First-principles data

r2SCAN gives scandium aluminate perovskite (Pnma, no. 62) a volume per atom of 9.3 A^3/atom. Experimentally, ScAlO3 (Pnma) has a volume of 9.30 Å³/atom (293 K, diffraction).

LDA gives LBO (LiB3O5) (Pna21) a ΔEf of -2.72 eV per atom. Experimentally, it has a formation enthalpy of -1113.7 kcal/mol for Li2B6O10 (polycrystal, 298 K, solution calorimetry).

PBE gives ε-FeSi (P213) a cell parameter a of 4.448 Å. Experiment gives it a = 4.484 Å (cubic B20, 300 K, powder x-ray diffraction).

PBE+D3 gives trigonal RbFeMo2O8 (rubidium iron molybdate) (P-3m1, no. 164) (remark: D3 may have made this false) a highest zone-center phonon frequency with LO-TO splitting of 934 cm⁻¹.